First-principles data

rhombohedral strontium tin sulfide (Sr₃SnS) [R3̄c] by r²SCAN -> formation energy -1.34 eV/atom
rhombohedral Si₄BC₄P [R3m] by r²SCAN -> calculated least direct gap 2.28 eV
omeiite (OsAs2) [Pnnm], (010) surface by r2SCAN+rVV10 -> surface energy 1.93 J/m2
tetragonal lanthanum cobalt silicide (LaCoSi) [P4/nmm] by r2SCAN+rVV10 -> calculated band gap 0.00 eV
Rb2Si5O11 [C2] by r2SCAN+rVV10 -> formation energy -2.88 eV/atom
monoclinic lithium zinc gallium oxide (LiZn₂GaO₄) [Pc], compare: mixture by PBE against the same mixture -> energy in PBE above the mixture of its competing phases 2 meV per atom
zinc-blende MgSe [F4̄3m] by r2SCAN+rVV10 -> formation energy -1.45 eV/atom [measured: MgSe (NaCl type (B1), Fm-3m): formation enthalpy -272 kJ/mol (298 K)]
Hg3PCl3 [R-3m] by HSE06 -> calculated least direct gap 2.79 eV
LaRh3B2 [P6/mmm] by PBE -> volume 13.8 Å³/atom [measured: volume 13.63 Å³/atom (diffraction)]
tetragonal NbOCl₂F [P4̄2₁m] by HSE06 -> calculated band gap 4.15 eV
orthorhombic barium lead hafnium oxide (BaPbHf₂O₆) [Amm2] by r²SCAN -> volume 14.4 Å³/atom
hexagonal titanium rhenium osmium nitride (TiRe₄OsN₂) [P6̄m2] by r²SCAN -> density 17.38 g/cm³, energy above competing phases 46 meV/atom, cohesive energy 7.09 eV/atom, states at Fermi level 0.40 per eV per atom